Sc2Ti2O7 in #227
functional: MACE-MPA-0 (machine-learned potential)
B_0: 192 GPa

CsCuI3 in #194, on the lattice of CsMnI3
functional: r2SCAN+rVV10
density of states within about 0.2 eV of the Fermi energy: 0.841 states/eV per atom
max. atomic spin moment m_s: 0.333 μ_B

In in #229
functional: PET-OMat-S (machine-learned potential)
volume: 27.7 A^3/atom
observed: In (I4/mmm): volume = 26.02 Å³/atom (diffraction)

AuO2 in #227
functional: MACE-MPA-0 (machine-learned potential)
lowest zone-centre optic mode frequency (negative when imaginary): 103.8 cm⁻¹

B20 NiSi in #198, +1.2% biaxial strain in the (001) plane
functional: PW91
density of states within about 0.2 eV of the Fermi energy: 0.330 states/eV per atom

ZrTaTi2Si4 in #47, at 2 GPa
functional: GGA-PBEsol
volume: 15.1 A^3/atom

Na3CuH4O4 in #8
functional: GGA-PBEsol
volume: 10.3 A^3/atom

ZnSiO3 in #72, -0.75% uniaxial strain along [100]
functional: PET-OMat-S (machine-learned potential)
strain energy E_s: 0.121 meV per atom
uniaxial stress σ (positive in tension): -0.337 GPa

SrSnCrNbO6 in F-43m
functional: PBE+U
remark: not the ground state
magnetization M: 0.30 Bohr magnetons per atom

Na2Cu2WO6 in #12
functional: PET-OMat-S (machine-learned potential)
B_0: 65 GPa

LiGaS2 in #160
functional: SevenNet-0 (machine-learned potential)
B_0: 28 GPa

Sn3SSe5 in #156, -1.5% uniaxial strain along [0001]
functional: LDA
calculated direct band gap: 0.537 eV
observed: unstrained Sn3SSe5 (alloy, P-3m1): optical gap = 1.41 eV (300 K, piezoreflectance)

RuFe2Co in P4/mmm
functional: MACE-MPA-0 (machine-learned potential)
B_0: 194 GPa

RbFe2Bi2 in #139, no spin
functional: GGA-PBE
remark: doubtful: it includes the strain energy of another functional's geometry
total energy with respect to the ferromagnetically initialised solution: 519.1 meV per Fe atom

tetragonal CsO2 in #139, +2% biaxial strain in the (001) plane
functional: SevenNet-l3i5 (machine-learned potential)
volume: 25.3 A^3/atom
observed: unstrained CsO2 (I4/mmm): volume = 24.55 Å³/atom (diffraction)

CrPS4 in #12, spins ferromagnetic
functional: rev-vdW-DF2
a-axis length: 10.89 angstrom
b: 7.221 angstrom
c lattice constant: 6.071 angstrom
density ρ: 2.941 g/cm^3
avg. NN distance r_NN: 2.116 angstrom
angle β between the conventional lattice vectors a and c: 92.17 deg
observed: CrPS4 (C2): density = 2.88 g/cm³ (directly measured density); CrPS4 (C2/m): a = 10.857, b = 7.248, c = 6.142 Å (powder X-ray diffraction, on the paper's own axes)

cubic perovskite BaMoO3
functional: r²SCAN
lowest zone-centre optic mode frequency (negative when imaginary): 144.4 cm⁻¹

Sn3ZnS4 in #156
functional: TPSS
directionally averaged hole effective mass (harmonic mean): 0.473 m_0

Rb2SBr3I3 in R3m
functional: GGA-PBEsol
a-axis length: 7.634 angstrom
c lattice constant: 18.39 angstrom
density ρ: 4.419 g/cm^3
avg. NN distance r_NN: 2.850 angstrom
minimum distance from I to its nearest neighbors: 2.668 angstrom
maximum first-shell I–neighbour separation r_max: 2.668 angstrom

Sc4In3N7 in #12, -2% uniaxial strain along [010]
functional: GGA-PBEsol
calculated bandgap energy: 1.34 eV

ordered Rb0.5Li0.5Ge in #44
functional: GGA-PBEsol
lowest zone-centre optic mode frequency (negative when imaginary): 11.16 cm⁻¹

Ti2PdZn in #123, +2% biaxial strain in the (001) plane, other dimensions held
functional: GGA-PBEsol
density of states within about 0.2 eV of the Fermi energy: 1.108 states/eV per atom
mean carrier speed at the Fermi energy: 2.584 10⁵ m/s
strain energy E_s: 10.08 meV per atom
mean in-plane stress σ_∥ (positive = tensile): 5.555 GPa

ScFeGe in #189, -0.8% uniaxial strain along [0001]
functional: CHGNet 0.3.0 (machine-learned potential)
volume: 15.9 A^3/atom

hexagonal TaB2, -0.75% biaxial strain in the (0001) plane
functional: PET-OMat-S (machine-learned potential)
remark: without LO-TO splitting
maximum zone-center phonon frequency (no LO-TO splitting): 801 cm⁻¹